Formula; Symmetry; System; Functional; Calculated band gap [eV]; lab value
In3GaAl2As6; Pmm2; -; DFT-HSE06; 1.24; -
rhombohedral MgY₂HfO₆; R-3; -; DFT-HSE06; 6.07; -
tetragonal Ti₂Bi; I4/mmm; -; AM05; 0.00; -
tetragonal Co₂NiAl; P4/mmm; ε = -3% along [110], all other strain components zero; DFT-HSE06; 0.00; -
rhombohedral Al₄PBiSb₂; R3m; -; DFT (LDA); 0.00; -
rhombohedral NaYIn₂Cl₆; R3; -; DFT-HSE06; 4.63; -
312 MAX phase Ti₃C₂Ge; -; -; HISS+SOC; 0.00; band gap = 0 eV (MAX phase, a metal, no gap)
rhombohedral Cd₂HfSnO₆; R3; +3% isotropic strain within the (0001) plane; DFT-HSE06; 3.28; -
tetragonal CdZn₃O₄; P-4m2; under uniaxial strain of +1% in the [001] direction; DFT-r2SCAN; 0.64; CdZn3O4 (alloy, P63mc): band gap = 2.46 eV (film, near-band-edge luminescence)
cubic AlTaO₄; F-43m; -; QSGW; 8.91; -
tetragonal Zr₂SiGeO₈; I-4m2; -; B3PW91; 6.74; -
LuZnNO; P4/mmm; -; WC; 0.00; -